Computed values

Ti₂TaSn (P4₂/mmc, tetragonal) by HSE06 => calculated band-gap energy 0.00 eV
Sn₂Si₂CGe₃ (Cmm2, orthorhombic) by r2SCAN => formation energy from the elements 0.33 eV atom⁻¹
TiFeCoSi (F4̄3m, cubic) by SevenNet-0 (machine-learned potential) => average volume per atom 11.7 Å³ per atom
VCr₂CoRh₄ (I4/mmm, tetragonal), at p = 1.5 GPa by r2SCAN (remark: doubtful) => magnetization M 0.17 μ_B/atom
CaMg₂Ge₂ (I4/mmm, tetragonal) by HSE06 => N(E) within ~0.2 eV of EF 0.235 states/eV per atom
HfZrSe₂Te₂ (P3̄m1, trigonal) by rev-vdW-DF2 => volumetric mass density 6.918 g cm⁻³, mean nearest-neighbor separation 2.791 Å, a 3.830 Å, lattice constant c 12.90 Å, mean bond length between the Zr site and its 6 nearest neighbours 2.713 Å
PtAuO2 (P2/m) by r2SCAN => average volume per atom 14.1 Å³ per atom
GeH₂ClI (Pna2₁, orthorhombic), at p = 2 GPa by HSE06+D3 => calculated band-gap energy 4.42 eV
YAP (YAlO₃), biaxial ε∥ = -0.5%, (001) plane by HSE06+BSE => 589 nm refractive index with excitonic contributions included 2.030 [measured: unstrained YAlO3 (Pnma): refractive index 1.95 (298 K, Ce-activated)]
AuIn₃Sb₂Te₂ (P4̄m2, tetragonal) by vdW-DF-C09 => average volume per atom 34.6 Å³ per atom
C₈H₂₀Cu₂I₂N₄S₄ (P1̄, triclinic) by rVV10 => average volume per atom 12.2 Å³ per atom [measured: volume 12.75 Å³/atom (296 K, diffraction)]
MgLaNi₂Sn₂ (P3̄m1, trigonal) by PBEsol => average volume per atom 20.0 Å³ per atom
VTa₂Si₂ (P4/mbm, tetragonal) by PBEsol => N(E) within ~0.2 eV of EF 0.719 states/eV per atom
TeO₃ (R3̄c, rhombohedral), +6.75% [11̄00]/[112̄0] shear strain by HSE06 => calculated band-gap energy 2.88 eV [measured: unstrained TeO3 (VF3-type rhombohedral (phase I, beta-TeO3), R-3c): band gap 3.25 eV (powder)]
Ag₈In₃Sn (R3m, rhombohedral) by PET-MAD-S 1.6 (machine-learned potential) => formation energy from the elements 0.06 eV atom⁻¹
B2 TiAu (Pm-3m), at 5 GPa by r2SCAN => N(E) within ~0.2 eV of EF 0.768 states/eV per atom, mean Fermi velocity ⟨vF⟩ 3.606 10⁵ m/s, electron spin polarization in an energy window around EF 19.44 %, maximum atom-resolved spin moment 0.810 μB [measured: TiAu (Pmma): ordered moment 0.15 μB (for Ti, at 2 K, by neutron diffraction, on a polycrystal)]
Ti₂CuAl₃ (P6₃/mmc, hexagonal), +2.4% [112̄0]/[0001] shear strain by r2SCAN => N(E) within ~0.4 eV of EF 0.532 states/eV per atom, electron spin polarization in an energy window around EF -32.02 %, maximum atom-resolved spin moment 0.729 μB
YCuSnS3 (P21/m), -1.5% biaxial strain in the (001) plane by DD-RSH-CAM+SOC => calculated band-gap energy 2.22 eV
Cs₂Cu₂Cd₂Se₃S (Cm, monoclinic), +0.75% uniaxial strain parallel to [100] by M06-SX => calculated min. direct gap 3.453 eV
CdHgS2 (P4/mmm) by r2SCAN => bulk modulus B0 80 GPa
SnGe₂STe₂ (Imm2, orthorhombic) by PET-MAD-S 1.6 (machine-learned potential) (remark: without LO-TO splitting) => highest-frequency Γ mode without LO–TO splitting 217 cm-1
BaInP (P6₃/mmc, hexagonal), same cell size and shape as BaAgP by LDA => N(E) within ~0.2 eV of EF 0.344 states/eV per atom
NaScTe₂ (R3̄m, rhombohedral) by HSE12 => average volume per atom 28.8 Å³ per atom
BaSrTe₂O₈ (P3̄m1, trigonal) by LDA => average volume per atom 19.4 Å³ per atom